{"compound": "ordered Mg₀.₂₅Hg₀.₂₅Zn₀.₅O", "space_group": "I4̄2m", "method": "MACE-MPA-0 (machine-learned potential)", "lowest optical phonon at the zone centre (negative if imaginary) [cm⁻¹]": 75.32}
{"compound": "Y₂CuAgSe₄", "space_group": "C2/m", "system": "C2/m order with 0% unlike pairs", "method": "HSE06", "calculated band gap [eV]": 2.1}
{"compound": "L12 Ni3Fe", "space_group": "Pm-3m", "measured": "volume 11.14 Å³/atom (diffraction)", "method": "SevenNet-l3i5 (machine-learned potential)", "volume [Å³/atom]": 11}
{"compound": "Sc2Cu2Al", "space_group": "Immm", "method": "PBEsol", "remark": "without LO-TO splitting", "highest zone-center phonon [cm-1]": 334}
{"compound": "YScCu₂O₄", "space_group": "P3̄m1", "system": "-2.4% biaxial strain in the (0001) plane", "method": "r²SCAN", "lattice constant a [Å]": 3.302, "lattice constant c [Å]": 11.55, "density [g/cm³]": 4.945, "mean distance to the nearest neighbour [Å]": 1.914, "shortest distance from Y to its first shell of neighbours [Å]": 2.222, "longest distance from Y to its first shell of neighbours [Å]": 2.222}
{"compound": "ordered LiIn₀.₅Ga₀.₅Se₂", "space_group": "I4̄2m", "method": "HSE06", "remark": "doubtful: it relaxed to a cell whose proportions differ from the given one's by over 8%", "electron effective mass [m_e]": 0.23}
{"compound": "GaSe", "space_group": "Fm-3m", "measured": "GaSe (P63/mmc): volume 24.24 Å³/atom (diffraction)", "method": "PBEsol+D3(BJ)", "volume [Å³/atom]": 19}
{"compound": "Ta₄WSe₁₀", "space_group": "R3m", "method": "rVV10", "volume [Å³/atom]": 23}
{"compound": "Cu2GeO3", "space_group": "Cc", "method": "SevenNet-l3i5 (machine-learned potential)", "remark": "doubtful: it relaxed to a cell whose proportions differ from the given one's by over 8%", "shear modulus (Hill average) [GPa]": 17.37, "Young's modulus (Hill average) [GPa]": 48.55, "Poisson's ratio (Hill average)": 0.397, "longitudinal speed of sound in a polycrystal [km/s]": 4.429, "transverse speed of sound in a polycrystal [km/s]": 1.827, "elastic Debye temperature [K]": 260.6}
{"compound": "AgCuZnGeTe₄", "space_group": "I4̄", "system": "+2% biaxial strain in the (001) plane, other dimensions held", "method": "r²SCAN", "mean distance to the nearest neighbour [Å]": 2.640, "shortest distance from Cu to its first shell of neighbours [Å]": 2.587, "longest distance from Cu to its first shell of neighbours [Å]": 2.587}
{"compound": "CrNi₆Sn", "space_group": "P4/mmm", "method": "AM05", "magnetic moment [μB/atom]": 0.2}
{"compound": "Ti₃Fe₄Ga", "space_group": "P4/mmm", "method": "r²SCAN", "remark": "doubtful: two programs disagree under PBEsol", "refractive index at 589 nm": 5.153, "extinction coefficient at 589 nm": 2.948, "extinction coefficient at 193 nm": 2.407}
{"compound": "LaAg₃O₄", "space_group": "Pm3̄n", "method": "SevenNet-0 (machine-learned potential)", "shear modulus (Hill average) [GPa]": 29.16, "Young's modulus (Hill average) [GPa]": 80.72, "elastic constant C11 [GPa]": 174.3, "elastic constant C12 [GPa]": 86.67, "elastic constant C44 [GPa]": 22.09, "Poisson's ratio (Hill average)": 0.384}
{"compound": "Sc₃P₂Bi", "space_group": "P6₃/mmc", "method": "PET-OMat-S (machine-learned potential)", "formation energy [eV/atom]": -1.2}
{"compound": "B₈P₆SbAs", "space_group": "Amm2", "system": "-2.4% uniaxial strain along [001]", "method": "PBEsol", "hole mass (harmonic mean over directions) [m_e]": 0.374, "energy relative to the unstrained cell [meV/atom]": 6.297, "uniaxial stress, positive in tension [GPa]": -6.585}
{"compound": "CoAgCu3", "space_group": "R3m", "system": "-3% biaxial strain in the (0001) plane, other dimensions held", "method": "BEEF-vdW", "density of states within about 0.2 eV of the Fermi level [states/eV per atom]": 0.521, "spin polarisation near the Fermi level [%]": -44.53, "largest spin moment on one atom [μB]": 1.673, "energy relative to the unstrained cell [meV/atom]": 25.94, "mean in-plane stress, positive in tension [GPa]": -11.07}